TaRuCoAl in F-43m, Fe substituting for Co, 1 in 8; PBEsol; a: 6.021 Å; mean dopant–neighbour distance over the 8 closest atoms: 2.601 Å; relative change in volume per atom: -0.135 %
Hf5Ti2C7 in P-1, B-for-C substitution (BC) (site 2 of 4), 1 of 14 replaced; r2SCAN; a: 3.232 Å; lattice parameter b: 7.236 Å; cell length c: 7.915 Å; mean dopant–neighbour distance over the 6 closest atoms: 2.340 Å; relative change in volume per atom: 0.717 %
CaAuBi2 in I4/mmm; PBEsol; a: 4.689 Å; cell length c: 18.81 Å; mass per unit volume: 10.52 g cm⁻³; average nearest-neighbour interatomic distance: 3.112 Å; minimum distance between any two atoms: 2.986 Å
Ta2W2S7Se in Cm; r2SCAN+D3(BJ); a: 15.50 Å; lattice parameter b: 3.259 Å; cell length c: 11.30 Å; mass per unit volume: 7.541 g cm⁻³; average nearest-neighbour interatomic distance: 2.432 Å; interaxial angle β in the conventional cell: 127.2 deg
Hg5ZnSeTe5 in P1, Bi-for-Te substitution (BiTe) (site 4 of 5), 1 of 15 replaced; r2SCAN; a: 4.523 Å; lattice parameter b: 9.134 Å; cell length c: 10.24 Å; mean dopant–neighbour distance over the 4 closest atoms: 2.784 Å; relative change in volume per atom: 0.234 %
CaZnSbH in R-3m, Te substituting for Sb, 1 in 8; r2SCAN; a: 4.343 Å; cell length c: 30.78 Å; mean dopant–neighbour distance over the 3 closest atoms: 2.796 Å; relative change in volume per atom: -0.021 %
delafossite ScCuO2 in R-3m; PBEsol; a: 3.202 Å; cell length c: 16.93 Å [lab value: a = 3.223, c = 17.071 Å (3-layer polytype, powder X-ray diffraction)]
BaMg2Ge2 in I4/mmm, Li-for-Mg substitution (LiMg), 1 of 10 replaced; r2SCAN; a: 4.664 Å; cell length c: 11.31 Å; mean dopant–neighbour distance over the 4 closest atoms: 2.789 Å; relative change in volume per atom: -0.533 %
Pd2CuAl4 in P4/mmm, Cd-for-Al substitution (CdAl), 1 of 16 replaced; r2SCAN; a: 4.231 Å; cell length c: 5.992 Å; mean dopant–neighbour distance over the 12 closest atoms: 2.853 Å; relative change in volume per atom: 1.417 %
Cd2Zn2SeTe3 in P-4m2, Ga substituting for Cd, 1 in 8; r2SCAN; a: 4.385 Å; cell length c: 12.53 Å; mean dopant–neighbour distance over the 4 closest atoms: 2.765 Å; relative change in volume per atom: -0.086 %
orthorhombic Ba2In2O5; r2SCAN; a: 16.71 Å; lattice parameter b: 6.145 Å; cell length c: 5.989 Å [lab value: a = 16.754, b = 6.105, c = 5.973 Å (diffraction, on the paper's own axes)]
Cu3Si in C2/m, Zn-for-Si substitution (ZnSi), 1 of 8 replaced; r2SCAN; a: 5.096 Å; lattice parameter b: 5.088 Å; cell length c: 7.610 Å; mean dopant–neighbour distance over the 12 closest atoms: 2.574 Å; relative change in volume per atom: 0.175 %